Simulation summary

HfTaNb₅N₇ [Cm]; MACE-MPA-0 (machine-learned potential); volume 11.2 Å³/atom
face-centered cubic silver, external pressure of 4 GPa; GFN1-xTB (tight binding); volume 18.3 Å³/atom; vs expt.: Ag (Fm-3m) at ambient pressure: volume 17.05 Å³/atom (293 K, diffraction)
HfNb₃ [P6̄m2]; RPBE; volume 19.8 Å³/atom
CuMnSb [I4̄m2], -1% biaxial strain parallel to (100); PBE; volume 18.6 Å³/atom